DFT results

[r2SCAN] antiperovskite InCo3N: density of states within about 0.2 eV of the Fermi level = 0.322 states/eV per atom, spin polarisation near the Fermi level = -54.13 %, largest spin moment on one atom = 1.104 μB
[PBEsol] SnSi5 (I-4m2, #119): elastic constant C33 = 132.9 GPa, elastic constant C44 = 60.49 GPa, Poisson's ratio (Hill average) = 0.243, Vickers hardness (empirical estimate) = 7.624 GPa, longitudinal speed of sound in a polycrystal = 6.774 km/s, transverse speed of sound in a polycrystal = 3.947 km/s
[HSE06] SnCuPdZr (F-43m, #216) (remark: without LO-TO splitting): highest zone-center phonon = 173 cm⁻¹
[r2SCAN] Fr2AsCl5 (I4mm, #107), biaxially strained by +1.5% in the (001) plane: volume = 37.5 Å³ per atom
[optB88-vdW] dicobalt boride (Co2B) (I4/mcm, #140): density of states within about 0.2 eV of the Fermi level = 1.051 states/eV per atom, spin polarisation near the Fermi level = -50.30 %, largest spin moment on one atom = 0.940 μB; vs observed: ordered moment = 0.8 μB (tetragonal CuAl2-type, for Co)
[r2SCAN+D3(BJ)] TaWSSe3 (P3m1): lattice constant a = 3.342 Å, lattice constant c = 12.80 Å, density = 8.502 g/cm³, mean distance to the nearest neighbour = 2.517 Å
[vdW-DF3-opt1] NbAg2LiSeS3 (Cm, #8): volume = 26.4 Å³ per atom
[PBEsol] GaCuHf (P-6m2, #187), in the unit cell of HfAuGa: density of states within about 0.4 eV of the Fermi level = 0.566 states/eV per atom, highest zone-centre vibration of the computed cell = 193.9 cm⁻¹
[HSE06] PtNiPd8 (Cmmm, #65) (remark: doubtful): energy of mixing from Pd4Ni and Pd4Pt in the I4/mmm structure = -33.24 meV/atom
[OFR2] Rh2RuTi (P4/mmm, #123): formation energy = -0.48 eV per atom
[r2SCAN] InAuScLi (F-43m, #216): calculated smallest direct gap = 1.085 eV
[PET-MAD-S 1.6 (machine-learned potential)] InYTe2 (Amm2, #38): formation energy = -1.11 eV per atom
[SevenNet-l3i5 (machine-learned potential)] Ag2LaSrSb2 (P-3m1, #164): formation energy = -0.79 eV per atom
[DSH] Ga3In3Y2N8 (P3m1, #156): calculated band gap = 1.81 eV
[HSE06] Zn4Hg3Se7 (R3, #146), in the unit cell of Cd3Zn4Se7 (remark: without LO-TO splitting): highest zone-center phonon = 211 cm⁻¹
[r2SCAN+D3(BJ)] HfZrS3Te (P3m1), +1.5% biaxial strain in the (0001) plane: density of states within about 0.2 eV of the Fermi level = 0.170 states/eV per atom, energy relative to the unstrained cell = 4.816 meV/atom, mean in-plane stress, positive in tension = 2.088 GPa
[r2SCAN] Ti4C3 (C2/m, #12), in the unit cell of V4C3: electron-phonon coupling constant λ = 0.258, electrons' mean free path at 300 K = 12.75 nm
[LDA] LiNa2AsSe4 (I-4, #82): formation energy = -0.70 eV per atom
[PBEsol] SnNiNb (F-43m, #216), at 3 GPa: calculated band gap = 0.00 eV
[LDA] RhBaSbO6 (P312, #149): calculated band gap = 0.00 eV
[LDA] alpha-copper gallium oxide, biaxially strained by +0.5% in the (10-10) plane: volume = 10.7 Å³ per atom; vs observed: unstrained CuGaO2 (R-3m): volume = 11.32 Å³/atom (diffraction)
[PBEsol] Mg5PdIn (P4/mmm): bulk modulus = 53 GPa
[PBEsol] SnNa2GeCl6 (R3, #146), uniaxially strained by -1.5% along [1-100], zero transverse strain: lowest optical phonon at the zone centre (negative if imaginary) = 47.03 cm⁻¹, mean electronic relative permittivity = 3.715, long-wavelength refractive index (mean over directions) = 1.927
[r2SCAN] AlZnNi3La (P2/m, #10): density of states within about 0.2 eV of the Fermi level = 0.709 states/eV per atom, Drude plasma energy (mean over directions) = 4.271 eV, resistivity times mean free path, ρλ (mean over directions) = 12.38 10⁻¹⁶ Ω m²